Crystal & Symmetry & Case & Theory & Remark & Result & measured \\
\hline
AgAu4Pd & P-6m2 & at 6 GPa & EAM (force field) & - & cell volume per atom 16.3 Å³ per atom & - \\
SnCSi2O8 & C2 & +3% biaxial strain in the (010) plane & DFT-PBE & - & energy relative to the unstrained structure 4.727 meV atom⁻¹; half-trace of the in-plane stress tensor (compression negative) 2.216 GPa & - \\
SiGe & Cm & - & HSE06@PBE & - & calculated energy gap 1.12 eV & Si0.5Ge0.5 (alloy, amorphous): optical gap = 1.43 eV (film, hydrogenated a-Si,Ge:H, about 50 at.% Ge, magnetron sputtered, Tauc plot) \\
ZrSn3S8 & R-3m & +0.8% uniaxial strain along [0001] & PET-OMat-S (machine-learned potential) & - & cell volume per atom 24.5 Å³ per atom & - \\
CdAs & Pbca & -0.8% biaxial strain in the (001) plane & PET-OMAD-S (machine-learned potential) & - & cell volume per atom 23.1 Å³ per atom & - \\
Na6SbBi & P-6m2 & - & PBE+D3(BJ) & - & calculated energy gap 0.17 eV & - \\
HfGe2SiO8 & Cmm2 & - & HSE03 & - & calculated energy gap 3.90 eV & - \\
SnSi3 & P-4m2 & +3.6% shear strain between [100] and [001] & DFT-PBEsol & - & energy relative to the unstrained structure 5.299 meV atom⁻¹; shear component of the stress tensor 2.027 GPa & - \\
beta-Cu2P2O7 & C2/m & - & DFT-PBEsol & not the ground state & shortest Cu–neighbor distance in the first coordination shell 1.910 Å; maximum distance from Cu to its first-shell neighbors 1.976 Å & - \\
HfTiSi2O8 & Pmmm & -4.5% biaxial strain in the (010) plane & r2SCANh & - & calculated Eg^dir 2.662 eV & - \\
HfZrS4 & C2/m & -1% biaxial strain in the (100) plane & PBE+D3(BJ) & - & cell length a 13.07 Å; length of lattice vector b 3.581 Å; lattice parameter c 6.200 Å; density 5.171 g cm⁻³; avg. NN distance rNN 2.532 Å; shortest Hf–neighbor distance in the first coordination shell 2.527 Å & - \\
orthorhombic tridymite (SiO2) & C2221 & -1.2% uniaxial strain along [100] & DFT-PBE & - & cell length a 4.988 Å; length of lattice vector b 8.925 Å; lattice parameter c 8.353 Å; density 2.147 g cm⁻³; avg. NN distance rNN 1.620 Å; shortest Si–neighbor distance in the first coordination shell 1.616 Å & SiO2 (C2221): a = 5.034, b = 8.755, c = 8.212 Å (diffraction, on the paper's own axes); unstrained SiO2 (α-tridymite, C2221): density = 2.26 g/cm³ (natural mineral) \\